Simulation summary

## Sr₂(CN₂)F₂ (space group No. 164)
HSE results
calculated least direct gap: 5.05 eV
calculated band gap with spin-orbit coupling: 5.04 eV

## Pd₄Te₃Br₄ (space group No. 2)
HSE06+D3 results
calculated least direct gap: 1.51 eV
calculated band gap with spin-orbit coupling: 1.35 eV
density: 6.71 g/cm³
energy above competing phases: 16 meV/atom

## Sc₂CO (space group No. 166)
HSE results
calculated least direct gap: 1.00 eV

## LaIn₃S₆ (lanthanum indium sulfide) (space group No. 11)
r²SCAN results
calculated least direct gap: 1.54 eV

## TlLaP₂S₆ (space group No. 14)
HSEsol results
calculated least direct gap: 3.52 eV
calculated band gap with spin-orbit coupling: 3.42 eV
density: 4.15 g/cm³
energy above competing phases: -24 meV/atom

## BaAlF₅ (barium aluminum fluoride) (space group No. 19)
HSE results
calculated least direct gap: 10.01 eV

## β-NaFeO2-type LiGaSe₂
HSE results
calculated least direct gap: 3.21 eV
calculated band gap with spin-orbit coupling: 3.09 eV
expt.: band gap = 3.3 eV (powder, diffuse reflectance), band gap = 3.66 eV (at 80 K, from the optical absorption edge, on a single crystal)

## Bi₃AsS₆ (space group No. 11)
HSE results
calculated least direct gap: 1.18 eV

## monoclinic CrBr₃
HSE results
calculated least direct gap: 3.04 eV
expt.: CrBr3 (R-3): optical gap = 1.68 eV (4.2 K, optical absorption)

## SiO2 (space group C2/m)
HSE results
calculated least direct gap: 7.46 eV
expt.: SiO2 (P42/mnm): optical gap = 8.75 eV (single crystal, 290 K, optical absorption threshold)

## Ag₂CuTaTe₄ (silver copper tantalum telluride) (space group No. 111)
HSE results
calculated least direct gap: 2.23 eV
calculated band gap with spin-orbit coupling: 1.65 eV

## Ca2SF2 (space group P-3m1)
HSE results
calculated least direct gap: 4.77 eV

## K2NiF4-type Ba₂SnO₄
r²SCAN results
calculated least direct gap: 3.69 eV

## In₂SnO₅ (indium tin oxide) (space group No. 62)
HSE results
calculated least direct gap: 2.65 eV
calculated band gap with spin-orbit coupling: 2.51 eV

## Cu2ZnSiS4 (space group Pmn21)
HSE results
calculated least direct gap: 2.68 eV
expt.: smallest direct gap = 3.32 eV (wurtz-stannite, 300 K)

## Cu₃VTe₂Se₂ (space group No. 35)
HSE results
calculated least direct gap: 1.56 eV
calculated band gap with spin-orbit coupling: 1.18 eV

## GeSi₇ (space group No. 215)
HSE results
calculated least direct gap: 0.96 eV
calculated band gap with spin-orbit coupling: 0.93 eV
density: 2.73 g/cm³
energy above competing phases: 6 meV/atom

## BaSr₄O₅ (barium strontium oxide) (space group No. 87)
HSE results
calculated least direct gap: 4.08 eV

## BaGe₂P₂ (space group No. 105)
HSE results
calculated least direct gap: 1.30 eV
calculated band gap with spin-orbit coupling: 1.24 eV

## BaGe₂O₅ (space group No. 64)
HSEsol results
calculated least direct gap: 4.09 eV
calculated band gap with spin-orbit coupling: 4.09 eV
density: 6.32 g/cm³
energy above competing phases: 25 meV/atom

## RbLa₂CuW₄O₁₆ (space group No. 1)
HSE results
calculated least direct gap: 3.29 eV
calculated band gap with spin-orbit coupling: 3.15 eV
density: 6.76 g/cm³
energy above competing phases: 35 meV/atom

## Ba₂SrUO₆ (barium strontium uranium oxide) (space group No. 148)
r²SCAN results
calculated least direct gap: 2.53 eV

## Tl2SnAs2O6 (space group P-3m1)
HSE results
calculated least direct gap: 3.44 eV

## K₃GaSe₃ (potassium gallium selenide) (space group No. 14)
HSE results
calculated least direct gap: 3.35 eV

## K2BaTa2O7 (space group I4/mmm)
HSE results
calculated least direct gap: 3.94 eV

## Lu₂ZrO₅ (lutetium zirconium oxide) (space group No. 2)
HSEsol results
calculated least direct gap: 5.07 eV
density: 8.43 g/cm³
energy above competing phases: 40 meV/atom

## Cu2GaAlS4 (space group I-4)
HSE06+D3 results
calculated least direct gap: 2.80 eV
calculated band gap with spin-orbit coupling: 2.79 eV
density: 4.04 g/cm³
energy above competing phases: 1 meV/atom

## TeSe₅ (space group No. 5)
HSE results
calculated least direct gap: 1.49 eV

## Cu2ZnSiSe4 (space group Pmn21)
HSE results
calculated least direct gap: 1.72 eV
calculated band gap with spin-orbit coupling: 1.68 eV
expt.: smallest direct gap = 2.35 eV (wurtz-stannite, 300 K), band gap = 2.35 eV (roughly, a direct gap, at room temperature, by electrolyte electroreflectance, on a single crystal)

## CsBS2 (space group Immm)
HSE results
calculated least direct gap: 3.86 eV
calculated band gap with spin-orbit coupling: 3.70 eV

## BaAu2SiSe4 (space group C2221)
r2SCANh results
calculated least direct gap: 2.22 eV
calculated band gap with spin-orbit coupling: 1.78 eV
density: 6.60 g/cm³
energy above competing phases: -5 meV/atom

## LiV₃O₈ (lithium vanadium oxide) (space group No. 11)
HSE results
calculated least direct gap: 3.41 eV
density: 3.50 g/cm³
energy above competing phases: 28 meV/atom